DFT results

Crystal, Space group, Case, Theory, Remark, Result, measured
zinc-blende InP, F-43m, "-4.5% biaxial strain in the (001) plane, other dimensions held", DFT-LDA, without LO-TO splitting, maximum zone-center phonon frequency (no LO-TO splitting) 352 cm^-1, "InP (F-43m): highest zone-centre phonon = 304 cm⁻¹ (at room temperature, by Raman scattering, on a single crystal)"
anti-K2NiF4-type Ba4As2O, -, (100) plane strained biaxially by +0.8%, SevenNet-l3i5 (machine-learned potential), -, atomic volume 34.4 A^3/atom, -
RuIrGe, P4/nmm, -, GGA-PBEsol, -, calculated band-gap energy 0.00 eV, -
ordered In0.5Al0.5P, "P-4m2, #115", (001) plane strained biaxially by +2%, PBEsol+D3, -, calculated min. direct gap 1.297 eV, "In0.5Al0.5P (zincblende random alloy, F-43m): smallest direct gap = 2.6 eV (film, low-temperature optical absorption)"
SnWO5, Pm, +0.5% biaxial strain in the (001) plane, GGA-PBE, doubtful: the gap is so narrow that the bands may be inverted, direction-averaged hole mass mh (harmonic mean) 2.201 m_e, -
ZrGeO4, "I-4m2, #119", pressure: 6 GPa, GW (G₀W₀@PBE), -, calculated band-gap energy 5.18 eV, -
WCaO4, "I41/a, #88", -, r2SCAN meta-GGA, -, atomic volume 13.1 A^3/atom, "volume = 13.02 Å³/atom (298 K, diffraction)"
ordered Sn0.125Si0.875, "P-43m, #215", "uniaxial ε_[110] = +1.5%, ε⊥ = 0", GFN1-xTB (tight binding), -, energy difference ΔE with respect to the unstrained lattice 2.219 meV/atom; applied uniaxial stress (σ > 0 for tension) 2.050 GPa, -